Computed values

| compound | symmetry | system | method | remark | result | experimental value |
|---|---|---|---|---|---|---|
| RuAl7 | P4/mmm | - | r²SCAN-L | - | N(E) within ~0.2 eV of EF 0.403 states/eV per atom | - |
| orthorhombic lithium metastannate | Cmmm, no. 65 | - | rigid-ion Morse (force field) | - | V/N 10.4 Å3/atom | - |
| monoclinic AgAuPbO2 (silver gold lead oxide) | C2/c, no. 15 | - | r²SCAN | - | electron effective mass m* 0.44 mₑ | - |
| tetragonal Mn-Fe-Al compound MnFeAl2 | P4/mmm, no. 123 | +2% biaxial strain in (100), no Poisson relaxation | GGA-PBEsol | without LO-TO splitting | top zone-centre optical mode 331 cm^-1 | - |
| rhombohedral Na2CaGeCl6 | R3, no. 146 | P = 1 GPa | r²SCAN | without LO-TO splitting | top zone-centre optical mode 248 cm^-1 | - |
| CdZnTe2 | Pmc21 | +3% shear strain between [100] and [001] | HSE | - | computed direct band gap 1.788 eV | - |
| cubic Cu2Si (copper silicide) | Fm-3m, no. 225 | - | WC | - | formation energy per atom 0.16 eV per atom | - |
| InSe | Pnnm | - | PET-OMAD-S (machine-learned potential) | - | G_VRH 17.47 GPa; E_Hill 43.90 GPa; polycrystalline Poisson's ratio ν (Hill average) 0.257; longitudinal wave velocity of the polycrystalline aggregate 2.913 km/s; polycrystalline shear wave velocity 1.667 km/s; Debye temperature derived from elastic moduli 187.1 K | InSe (hexagonal): Debye temperature = 190 K |
| LuPd2Sn | Fm-3m | on the lattice of ScPd2Sn | GGA-PBEsol | - | electrical resistivity at 300 K 36.9 uOhm cm | unstrained LuPd2Sn (Fm-3m): resistivity = 64.4 μΩ cm (polycrystal, 300 K, ac van der Pauw four-probe) |
| orthorhombic BaCaF4 (barium calcium fluoride) | Cmc2_1, no. 36 | - | GGA-PBEsol | - | G_VRH 19.00 GPa; E_Hill 50.20 GPa; polycrystalline Poisson's ratio ν (Hill average) 0.321; longitudinal wave velocity of the polycrystalline aggregate 4.226 km/s; polycrystalline shear wave velocity 2.169 km/s | - |
| tetragonal AgMg2GaS4 (silver magnesium gallium sulfide) | I-42m, no. 121 | constrained to the AgCd2GaS4 lattice | GGA-PBEsol | - | computed VBM–CBM gap 1.88 eV | - |
| trigonal RbAu3S2 (rubidium gold sulfide) | P-3m1, no. 164 | - | M06-2X | - | computed direct band gap 5.189 eV | - |